{"compound": "Cs2BeMnCl6", "space_group": "Fm-3m, #225", "method": "r²SCAN+rVV10", "calculated smallest valence-to-conduction band separation at the same k-point [eV]": 3.29}
{"compound": "calcium silicon nitride", "space_group": "I-42d, #122", "method": "HSE06", "calculated smallest valence-to-conduction band separation at the same k-point [eV]": 5.58, "measured": "CaSiN2 (orthorhombic, Pbca): optical gap 4.16 eV (approximate value, diffuse reflection spectrum)"}
{"compound": "Ba2ScSbO6", "space_group": "Fm-3m, #225", "method": "HSE06", "calculated smallest valence-to-conduction band separation at the same k-point [eV]": 5.51, "density ρ [g/cc]": 6.47, "E_hull (compound itself excluded from the hull) [meV per atom]": -101, "measured": "band gap 4.2 eV (powder, diffuse reflectance); Ba2ScSbO6 (tetragonal): density 6.54 g/cm³"}
{"compound": "copper aluminum oxide", "space_group": "R-3m, #166", "method": "HSE06", "calculated smallest valence-to-conduction band separation at the same k-point [eV]": 3.21}
{"compound": "Rb2AgInBr6", "space_group": "Fm-3m, #225", "method": "HSE06", "calculated smallest valence-to-conduction band separation at the same k-point [eV]": 1.26}
{"compound": "Cs2TlInCl6", "space_group": "P21/c, #14", "method": "HSE06", "calculated smallest valence-to-conduction band separation at the same k-point [eV]": 4.09}
{"compound": "AgAsS2", "space_group": "Cmc21, #36", "method": "HSE06", "calculated smallest valence-to-conduction band separation at the same k-point [eV]": 1.51, "measured": "AgAsS2 (phase not stated): smallest direct gap 2.14 eV (293 K, photoconductivity spectral maximum)"}
{"compound": "Ba3Hg2O5", "space_group": "P-3m1, #164", "method": "HSE06", "calculated smallest valence-to-conduction band separation at the same k-point [eV]": 3.46}
{"compound": "TaI2ClF6", "space_group": "C2/c, #15", "method": "HSE06", "calculated smallest valence-to-conduction band separation at the same k-point [eV]": 2.10}
{"compound": "Sc3SbO7", "space_group": "R-3, #148", "method": "r2SCAN", "calculated smallest valence-to-conduction band separation at the same k-point [eV]": 3.07}
{"compound": "barium carbonate", "space_group": "P63mc, #186", "method": "HSE06", "calculated smallest valence-to-conduction band separation at the same k-point [eV]": 6.34}
{"compound": "Y4OsBr4", "space_group": "C2/c, #15", "method": "r2SCAN", "calculated smallest valence-to-conduction band separation at the same k-point [eV]": 0.95}
{"compound": "(HF)4(ClF)", "space_group": "P21", "method": "HSE06", "calculated smallest valence-to-conduction band separation at the same k-point [eV]": 4.28}
{"compound": "K2GaAlTe4", "space_group": "C2, #5", "method": "r²SCAN+rVV10", "calculated smallest valence-to-conduction band separation at the same k-point [eV]": 2.12}
{"compound": "KBiS2", "space_group": "R-3m", "method": "HSE06", "calculated smallest valence-to-conduction band separation at the same k-point [eV]": 2.48, "density ρ [g/cc]": 4.77, "E_hull (compound itself excluded from the hull) [meV per atom]": -59, "measured": "KBiS2 (alloy, Fm-3m): band gap 1.23 eV (diffuse reflectance)"}
{"compound": "NaNbO2F2", "space_group": "Pc, #7", "method": "r2SCAN", "calculated smallest valence-to-conduction band separation at the same k-point [eV]": 3.59}